Within PBEsol+DMFT, CrPt$_{3}$ [Pm$\bar{3}$m] (at the lattice parameters of CrAu$_{3}$) is found to have a theoretical E$_{g}$ of 0.00 eV. Within r2SCAN meta-GGA, LuAlSi$_{2}$O$_{7}$ [C2] is found to have a theoretical E$_{g}$ of 5.56 eV. Within DFT-LDA, RhPt2Ga2 [P-3m1] is found to have a ΔE$_{f}$ of -0.48 eV/atom. Within rev-vdW-DF2, ordered Ga$_{0.25}$Al$_{0.75}$As [P3m1] (at the lattice parameters of InAl$_{3}$As$_{4}$) (remark: without LO-TO splitting) is found to have a highest optical phonon frequency at Γ of 348 cm-1. SrC$_{6}$ [R$\bar{3}$m] was studied in r2SCAN meta-GGA, where its cell volume per atom equals 11.4 Å³/atom. Within HSE06 hybrid DFT, Sr$_{2}$CN$_{2}$F$_{2}$ [P$\bar{3}$m1] (+1% uniaxial deformation along [1$\bar{1}$00], cell otherwise fixed) (remark: without LO-TO splitting) is found to have a highest optical phonon frequency at Γ of 2146 cm-1. Within HISS, YScInN3 [P2/m] is found to have a theoretical E$_{g}$ of 2.71 eV. ordered MgSi$_{0.5}$Ge$_{0.5}$As$_{2}$ [I$\bar{4}$] was studied in AM05, where its cell volume per atom equals 24.6 Å³/atom. Within HSE06 hybrid DFT, ordered Ta$_{0.75}$Nb$_{0.25}$W$_{0.5}$Mo$_{0.5}$ [I4mm] is found to have a theoretical E$_{g}$ of 0.00 eV. Y6C2NO3 [C2/m] was studied in SevenNet-0 (machine-learned potential), where its Voigt–Reuss–Hill shear modulus equals 59.93 GPa, its aggregate Young's modulus Y (VRH) equals 157.2 GPa, its highest Γ-point phonon frequency of the simulation cell equals 475.1 cm-1, its mixing enthalpy with respect to R$\bar{3}$m Y$_{2}$NO and R$\bar{3}$m Y$_{2}$CO equals -33.19 meV atom⁻¹, its Poisson's ratio (Voigt–Reuss–Hill average) equals 0.312 and its longitudinal wave velocity of the polycrystalline aggregate equals 6.220 km s⁻¹. LaNi$_{2}$B$_{2}$C [I4/mmm] was studied in DFT (PBEsol), where its cell volume per atom equals 11.4 Å³/atom. ordered Sn$_{0.25}$Si$_{0.75}$STe [P1] was studied in r²SCAN+D3(BJ), where its harmonic average of the effective mass of holes over crystal directions equals 1.417 m0, its highest Γ-point phonon frequency of the simulation cell equals 561.3 cm-1 and its mixing enthalpy with respect to P21/c SiSTe and P21/c SnSTe equals 1.826 meV atom⁻¹. When unstrained Co (P63/mmc) is measured, the band gap is 0 eV (a metal, no gap). hcp Co (+1.5% shear deformation between [1$\bar{1}$00] and [0001]) was studied in HSE06 hybrid DFT (remark: doubtful: it relaxed to a cell whose proportions differ from the given one's by over 8%), where its theoretical E$_{g}$ equals 0.00 eV. Al$_{2}$BiSbO$_{8}$ [Cmmm] (at the lattice parameters of Sc$_{2}$BiSbO$_{8}$) was studied in r2SCAN meta-GGA, where its average nearest-neighbor distance ⟨d$_{NN}$⟩ equals 2.038 Å and its avg. NN distance at the Al site (6 neighbors) equals 2.043 Å. Si$_{2}$S$_{3}$ [R$\bar{3}$m] was studied in r²SCAN+rVV10, where its min. optical phonon freq. at Γ (imag. as negative) equals 112.7 cm-1. InFeB$_{2}$O$_{6}$ [R$\bar{3}$] was studied in DSH (remark: not the ground state), where its magnetic moment equals 0.50 μ_B/atom. Within r2SCAN meta-GGA, Pt$_{2}$Au [Immm] is found to have a cell volume per atom of 16.0 Å³/atom. Within SevenNet-0 (machine-learned potential), Ba6HfO8 [Fm-3m] is found to have a cell volume per atom of 21.3 Å³/atom. Experimentally, unstrained GaS (P63/mmc) has a thermal conductivity of 10 W/(m K) (single crystal, in the basal plane, 295 K, steady-state heat flow). Within PET-MAD-S 1.6+D3(BJ) (machine-learned potential), beta-GaS [P6$_{3}$/mmc] (ε_[0001] = +1.5%, uniaxial) is found to have a mean κ$_{lat}$ (T = 300 K) of 25.82 W/m·K, a κ$_{L}$ perpendicular to c at 300 K of 37.92 W/m·K, a κ$_{L}$,c(300 K) of 1.631 W/m·K and an average lattice thermal conductivity of the isotopically pure crystal at 300 K of 27.82 W/m·K. Within SCAN+rVV10, VRu$_{2}$Zn [Fm$\bar{3}$m] (at a pressure of 10 GPa) is found to have an electronic density of states near the Fermi level (within about 0.2 eV) of 0.764 states/eV per atom and a mean carrier speed at the Fermi energy of 3.609 10⁵ m/s. τ-MnAl [P4/mmm] ((110)-plane biaxial strain: -2.4%) was studied in HSE03, where its theoretical E$_{g}$ equals 0.00 eV. WC-type ZrTe ((10$\bar{1}$0) plane strained biaxially by +2.4%, remaining dimensions unchanged) was studied in r2SCAN meta-GGA, where its min. optical phonon freq. at Γ (imag. as negative) equals 171.2 cm-1. LaNiAl$_{4}$Ge$_{2}$ [R$\bar{3}$m] ((0001)-plane biaxial strain: +1%) was studied in DFT (PBEsol), where its min. optical phonon freq. at Γ (imag. as negative) equals 76.81 cm-1. When MgTe (P63mc) is measured, the volume is 33.00 Å³/atom (diffraction). wurtzite MgTe [P63mc] was studied in HSE06 hybrid DFT, where its cell volume per atom equals 33.7 Å³/atom. Co$_{2}$Fe$_{3}$ [C2/m] was studied in MEAM (force field), where its cell volume per atom equals 11.5 Å³/atom. Sr$_{2}$PdAgP$_{2}$ [P$\bar{6}$m2] was studied in r2SCAN meta-GGA, where its unit-cell parameter a equals 4.255 Å, its c equals 8.682 Å, its theoretical density equals 5.508 g/cm^3 and its average nearest-neighbor distance ⟨d$_{NN}$⟩ equals 2.719 Å. rock salt PbSe [Fm$\bar{3}$m] (+5.4% shear deformation between [001] and [110]) was studied in r2SCAN meta-GGA, where its elastic strain energy equals 4.899 meV atom⁻¹ and its tangential stress equals 0.986 GPa. Within DFT (PBEsol), Ba4Ge3O10 [I4/mmm] (-0.75% uniaxial strain along [110]) is found to have a min. optical phonon freq. at Γ (imag. as negative) of 64.52 cm-1. Within r²SCANh, NaBC [P6$_{3}$/mmc] is found to have a theoretical E$_{g}$ of 1.99 eV. BaRh$_{2}$Sn [R$\bar{3}$m] (+1.5% uniaxial deformation along [0001], cell otherwise fixed) was studied in PET-OMAD-S (machine-learned potential), where its elastic strain energy equals 1.406 meV atom⁻¹ and its applied uniaxial stress (σ > 0 for tension) equals 1.203 GPa. Within AFQMC, MgBeH2F2 [C2] is found to have a cohesive energy per atom of 3.744 eV/atom. Within rVV10, Ti$_{2}$ZrSnS$_{8}$ [Cm] is found to have a mean separation ⟨d⟩ between tin and its 6 closest neighbors of 2.595 Å and a mean separation ⟨d⟩ between zirconium and its 6 closest neighbors of 2.577 Å.